Computed values

Within HSE06+D3(BJ), a neutral S vacancy (site 3 of 3) in Mo2S3Te (space group P2/m) (24-atom cell) is found to have a calculated widest DOS gap near the Fermi level E_F of 0.381 eV and a calculated energy gap between occupied and unoccupied states of 0.381 eV.

Within HSE06, a neutral Pb vacancy (site 1 of 4) in Pb7SeTe6 (space group P-1) (28-atom cell) is found to have a calculated widest DOS gap near the Fermi level E_F of 1.246 eV and a calculated energy gap between occupied and unoccupied states of 0.000 eV.

Within PBE0, Mn substituting for Co in Rb2CoSe2 (space group #72) (on 1 of 6 sublattice sites) (remark: not the ground state) is found to have a calculated widest DOS gap near the Fermi level E_F of 3.355 eV, a calculated energy gap between occupied and unoccupied states of 3.355 eV, a net spin magnetisation per cell of 20 μ_B and a largest local magnetic moment (spin contribution) of 4.521 μ_B.

H substituting for O (site 4 of 4) in NaFeSO4F (space group #2) (on 1 of 16 sublattice sites) was studied in HISS (remark: doubtful), where its calculated widest DOS gap near the Fermi level E_F equals 3.257 eV.

Mn substituting for Ca in tetragonal calcium tungsten oxide (25% Mn doping) was studied in HSE06, where its calculated widest DOS gap near the Fermi level E_F equals 5.360 eV, its calculated energy gap between occupied and unoccupied states equals 5.360 eV, its net spin magnetisation per cell equals 5 μ_B and its largest local magnetic moment (spin contribution) equals 4.623 μ_B.

Within PBE0-1/3, MnCr2Se4 (space group #2) is found to have a calculated widest DOS gap near the Fermi level E_F of 2.245 eV, a calculated energy gap between occupied and unoccupied states of 2.245 eV and a largest local magnetic moment (spin contribution) of 4.459 μ_B.

Within r²SCANh, a neutral Al vacancy in YAlCO (space group R-3m) (32-atom cell) (remark: doubtful: the k-mesh, or the interpolation on it, may be too coarse) is found to have a calculated widest DOS gap near the Fermi level E_F of 0.652 eV, a net spin magnetisation per cell of 0.500 μ_B and a largest local magnetic moment (spin contribution) of 0.072 μ_B.

Experimentally, undoped MgSiO3 (enstatite, Pbca) has a band gap of 8.8 eV (300 K, normal-incidence specular reflectance). Te substituting for Mg in bridgmanite (magnesium metasilicate) (on 1 of 8 sublattice sites) was studied in r²SCAN (remark: doubtful), where its calculated widest DOS gap near the Fermi level E_F equals 2.942 eV.

Within r²SCAN+rVV10, HgMnO3 (space group #148) is found to have a calculated widest DOS gap near the Fermi level E_F of 1.390 eV and a calculated energy gap between occupied and unoccupied states of 1.390 eV.

In experiments on undoped SrSnO3 (Pnma), the band gap is 4.0 eV (approximate value). Pb substituting for Sn in strontium stannate (SrSnO3) (space group #63) (on 1 of 6 sublattice sites) was studied in DD-r²SCANH, where its calculated widest DOS gap near the Fermi level E_F equals 4.582 eV and its calculated energy gap between occupied and unoccupied states equals 4.582 eV.

A neutral H vacancy in H4NI (space group P4/nmm) (48-atom cell) was studied in PBEsol+SOC, where its calculated widest DOS gap near the Fermi level E_F equals 2.656 eV and its calculated energy gap between occupied and unoccupied states equals 0.514 eV.

Within DD-r²SCANH, a neutral Cu-on-Na antisite in RbNaCuP (space group P21/m) (32-atom cell) is found to have a calculated widest DOS gap near the Fermi level E_F of 1.707 eV and a calculated energy gap between occupied and unoccupied states of 1.707 eV.

In substituting for Ga (site 1 of 2) in Ga3Al4As7 (space group #119) (on 1 of 6 sublattice sites) was studied in r²SCAN, where its calculated widest DOS gap near the Fermi level E_F equals 1.556 eV and its calculated energy gap between occupied and unoccupied states equals 1.556 eV.

In the lab, undoped YAl3B4O12 (R32) shows an optical gap of 7.5 eV (ultraviolet transmission cutoff). Within r²SCAN+rVV10, Zn substituting for Al in YAB (YAl3B4O12) (space group R32) (1 in 6) is found to have a calculated widest DOS gap near the Fermi level E_F of 5.662 eV and a calculated energy gap between occupied and unoccupied states of 0.000 eV.

Experiment gives undoped SnS2 (phase not stated) a band gap of 2.18 eV (bulk). Ag substituting for Sn (site 1 of 2) in tin(IV) sulfide (SnS2) (space group #166) (on 1 of 12 sublattice sites) was studied in HSE06, where its calculated widest DOS gap near the Fermi level E_F equals 0.514 eV and its calculated energy gap between occupied and unoccupied states equals 0.000 eV.

Experiment gives Cu2ZnGeS2Se2 (alloy, I-4) a band gap of 1.69 eV (film, external quantum efficiency edge). Within HSE06, a neutral missing Ge atom in Cu2ZnGeS2Se2 (space group #42) (32-atom simulation cell) (remark: doubtful: the run may have ended in a false, metastable or unconverged electronic or spin state) is found to have a calculated widest DOS gap near the Fermi level E_F of 0.884 eV and a calculated energy gap between occupied and unoccupied states of 0.000 eV.

K substituting for Sr in BaSrNCl (space group R3m) (1 in 7) was studied in r²SCAN+rVV10, where its calculated widest DOS gap near the Fermi level E_F equals 1.748 eV and its calculated energy gap between occupied and unoccupied states equals 0.000 eV.

Within TM, a neutral Sc-on-Ga antisite defect in ordered Sc0.75Ga0.25N (space group #65) (32-atom simulation cell) is found to have a calculated widest DOS gap near the Fermi level E_F of 0.422 eV and a calculated energy gap between occupied and unoccupied states of 0.422 eV.

Within SCAN+rVV10, Au substituting for Te (6-fold site) in Te4O9 (space group #148) (on 1 of 8 sublattice sites) is found to have a calculated widest DOS gap near the Fermi level E_F of 1.801 eV and a calculated energy gap between occupied and unoccupied states of 0.000 eV.

Within DD-RSH-CAM, P substituting for O (3-fold site) in NaLa2C3O9F (space group P-6m2) (1 in 27) (remark: doubtful) is found to have a calculated widest DOS gap near the Fermi level E_F of 3.655 eV.

Within HSE06, a neutral interstitial Li atom in BaMnS2O8 (space group #150) (36-atom simulation cell) (remark: doubtful: the moment doesn't fit the electron count, so bands are partly filled on this k-mesh) is found to have a calculated widest DOS gap near the Fermi level E_F of 5.472 eV, a calculated energy gap between occupied and unoccupied states of 0.000 eV, a net spin magnetisation per cell of 14.25 μ_B and a largest local magnetic moment (spin contribution) of 4.431 μ_B.

Within HISS, Br substituting for Cl (site 1 of 2) in Cs4AuHCl2 (space group #10) (on 1 of 8 sublattice sites) is found to have a calculated widest DOS gap near the Fermi level E_F of 3.619 eV and a calculated energy gap between occupied and unoccupied states of 3.619 eV.

Within BEEF-vdW, Si substituting for As (site 4 of 4) in Ga3Al3P2As4 (space group #6) (on 1 of 8 sublattice sites) (remark: doubtful: the result may owe much to the strain of another method's geometry) is found to have a calculated widest DOS gap near the Fermi level E_F of 0.995 eV.

A neutral missing Cd atom (site 2 of 3) in PbCd5Se6 (space group #146) (24-atom simulation cell) was studied in optB86b-vdW, where its calculated widest DOS gap near the Fermi level E_F equals 0.398 eV and its calculated energy gap between occupied and unoccupied states equals 0.398 eV.